Calculated properties

1. V5Ge3C (P63/mcm, No. 193): r2SCAN shear modulus 108 GPa, modulus of elasticity 258 GPa
2. Zn8Ag3Mg3 (Pm-3m, No. 221), no spin: r2SCAN shear modulus 26.8 GPa, modulus of elasticity 69.7 GPa
3. GaKTe2 (I4/mcm, No. 140): r2SCAN shear modulus 13.2 GPa, modulus of elasticity 32.7 GPa
4. AlCuGeS4 (I-4, No. 82): r2SCAN shear modulus 30 GPa, modulus of elasticity 76 GPa
5. GaNiLi2 (F-43m, No. 216): r2SCAN shear modulus 40 GPa, modulus of elasticity 101 GPa
6. Cu3Mg2Ge (P63/mmc, No. 194): r2SCAN shear modulus 63 GPa, modulus of elasticity 157 GPa
7. In2Pd2Rh4C (I4/mmm, No. 139): r2SCAN shear modulus 65 GPa, modulus of elasticity 175 GPa
8. LiAlSi2O6 (C2/c): r2SCAN shear modulus 85 GPa, modulus of elasticity 215 GPa [observed: shear modulus 72 GPa (spodumene, single crystal, 298 K, isotropic average); LiAlSi2O6 (keatite type, P41212): Young's modulus 118 GPa (ceramic)]
9. SrCoRuO5 (P21/c): r2SCAN shear modulus 59 GPa, modulus of elasticity 152 GPa
10. Ta7W5 (Cmmm): r2SCAN shear modulus 79 GPa, modulus of elasticity 215 GPa
11. OsCs3O4 (Pnma, No. 62): r2SCAN shear modulus 13 GPa, modulus of elasticity 34 GPa
12. LaVO4 (lanthanum vanadate) (I41/a, No. 88): r2SCAN+rVV10 shear modulus 49 GPa, modulus of elasticity 132 GPa
13. wurtzite-stannite HgCu2SiSe4: r2SCAN shear modulus 26 GPa, modulus of elasticity 68 GPa
14. Co4Fe3Si (I4/mmm, No. 139): r2SCAN shear modulus 121 GPa, modulus of elasticity 305 GPa
15. TaSc2C2 (P-3m1, No. 164): r2SCAN shear modulus 88 GPa, modulus of elasticity 218 GPa
16. NiAs-type IrSb: r2SCAN shear modulus 68 GPa, modulus of elasticity 182 GPa
17. Co3Mn4 (I4/mmm, No. 139): r2SCAN shear modulus 102 GPa, modulus of elasticity 254 GPa
18. L21 GaVCo2: r2SCAN shear modulus 108 GPa, modulus of elasticity 276 GPa
19. Cd2As3I (C2/c, No. 15): r2SCAN shear modulus 22 GPa, modulus of elasticity 56 GPa
20. Ag3Cs3As2 (R-3m, No. 166): r2SCAN+rVV10 shear modulus 9 GPa, modulus of elasticity 24 GPa
21. Sn5Te6 (R-3m, No. 166): r2SCAN+rVV10 shear modulus 13 GPa, modulus of elasticity 34 GPa
22. TlZnAsO4 (P21): r2SCAN shear modulus 17 GPa, modulus of elasticity 46 GPa
23. Nd5AsS5 (C2/m, No. 12): r2SCAN shear modulus 41 GPa, modulus of elasticity 104 GPa
24. Bi2Pt2Cs (C2/m, No. 12): r2SCAN+rVV10 shear modulus 15 GPa, modulus of elasticity 38 GPa
25. Lu2(CN2)3 (lutetium carbodiimide) (R-3c, No. 167): r2SCAN shear modulus 27 GPa, modulus of elasticity 72 GPa
26. KTa2Te4 (C2/m): r2SCAN+rVV10 shear modulus 20 GPa, modulus of elasticity 51 GPa
27. LaKI4 (P2/c, No. 13): r2SCAN shear modulus 3 GPa, modulus of elasticity 8 GPa
28. ZnPtGe (F-43m, No. 216): r2SCAN shear modulus 16 GPa, modulus of elasticity 47 GPa
29. GaCuSeS (I212121, No. 24): r2SCAN+rVV10 shear modulus 35 GPa, modulus of elasticity 92 GPa
30. AlMnCu2 Heusler alloy: r2SCAN shear modulus 54 GPa, modulus of elasticity 142 GPa [observed: shear modulus 50.9 GPa (300 K, Hill average of the elastic constants measured by Michelutti et al.), Young's modulus 132.2 GPa (300 K, Hill average of the elastic constants measured by Michelutti et al.)]
31. AgPd3 (Cmmm, No. 65): r2SCAN shear modulus 52 GPa, modulus of elasticity 140 GPa
32. MgTeO3 (R-3): r2SCAN shear modulus 19 GPa, modulus of elasticity 50 GPa